Calculated properties

formula, space group, system, measured, theory, remark, result
Na2AuCoO4, "Pm, monoclinic", -, -, HSE06, -, maximum local spin moment 1.785 μ_B
CuSc3As2Te2, "P-4m2, tetragonal", -, -, PBEsol, -, formation energy -0.7 eV atom⁻¹
marcasite-type ruthenium dinitride, -, -, -, HSEsol, -, volume 9 Å^3/atom
RbLiZnO2, "P3m1, trigonal", fixed KLiZnO2 cell, -, TM, -, calculated direct band gap 2.071 eV
Lu3ScS8, "P1, triclinic", fixed YLu3S8 cell, -, PBEsol, without LO-TO splitting, highest phonon wavenumber at q = 0 (without LO–TO splitting) 493 cm⁻¹
two-layer pseudowollastonite (CaSiO3), C2/c, -1% biaxial strain in the (001) plane, -, optB86b-vdW, -, calculated direct band gap 4.890 eV
HgCd3Se2Te2, "Cmm2, orthorhombic", -, -, PET-OMAD-S (machine-learned potential), -, wavenumber of the lowest-lying optical phonon at the Brillouin zone centre (negative if imaginary) 18.31 cm⁻¹
BaPtZn, "P63/mmc, hexagonal", -, -, r2SCAN, -, volume 26 Å^3/atom
LaCoSn5, "P4/mmm, tetragonal", -, -, SCAN+rVV10, -, formation energy -0.3 eV atom⁻¹
zircon-type yttrium arsenate, "I41/amd, tetragonal", -, "bulk modulus = 142 GPa (zircon, powder, 300 K, high-pressure XRD)", PBEsol, -, bulk modulus K 137 GPa
CoBiS, "Pmn21, orthorhombic", -, -, PET-OMat-S (machine-learned potential), -, bulk modulus K 103 GPa
WMoSi4, P4/mmm, -, -, rMS-RPBEl, -, calculated electronic band gap 0.0 eV